With rigid-ion Morse (force field), we obtain for ordered Ge0.25Si0.75O2 in C2, monoclinic (uniaxial strain ∥ [010]: -1.5%) a mean atomic volume of 14.2 Å³/atom.
With DFT (PBEsol), we obtain for ordered AlAs0.4Sb0.6 in I-4m2, tetragonal ((001) biaxial strain, ε = +1%) a strain perpendicular to the (001) plane of -1.036 %.
With PET-OMAD-S (machine-learned potential), we obtain for paraelectric LiNbO3 a mean atomic volume of 10.6 Å³/atom. Experiment gives LiNbO3 (R-3c) a volume of 10.29 Å³/atom (diffraction).
Calculations on MgGePBi in R3m, rhombohedral with PET-OMAD-S (machine-learned potential) yield a formation energy from the elements of -0.03 eV per atom.
With PBE+U, we obtain for Na4TlVO4 in Pmmn, orthorhombic a largest local spin magnetic moment μ_spin of 1.850 Bohr magnetons.
With r2SCAN meta-GGA, we obtain for hcp Ag in P63/mmc (+1.5% biaxial strain in the (0001) plane) a density of states N(E) averaged over approximately EF ± 0.2 eV of 0.277 states/eV per atom, a ⟨vF⟩ of 13.87 10⁵ m/s, an E_strain of 4.081 meV/atom and an average in-plane normal stress (+ tensile, − compressive) of 2.477 GPa.
Calculations on alpha-quartz SiO2 in P3221 with PBE+D3(BJ) yield a mean atomic volume of 12.0 Å³/atom. As measured, it has a volume of 13.03 Å³/atom (diffraction).
With DFT (PBE), we obtain for GaYAs2 in P3m1, trigonal a formation energy from the elements of -0.55 eV per atom.
Calculations on ordered PbTe0.25Se0.75 in Pm-3m, cubic (uniaxial strain ∥ [111]: -3.6%) with optB86b-vdW yield a lowest optical-branch frequency at the BZ center (negative for an imaginary mode) of 12.39 1/cm.
Calculations on K2LiFeF6 in P-3m1, trigonal with PBE+U (remark: without LO-TO splitting) yield a top zone-centre optical mode of 616 1/cm.
Calculations on Y6ScInN8 in P2/m, monoclinic ((001) biaxial strain, ε = +0.5%) with PBE+rVV10L yield an electron band mass of 0.24 m_0.
With r2SCAN meta-GGA, we obtain for InAl2N3 in Cmc2_1, orthorhombic (uniaxial strain ∥ [001]: -0.75%) (remark: doubtful) a direction-averaged hole mass mh (harmonic mean) of 0.778 m_0.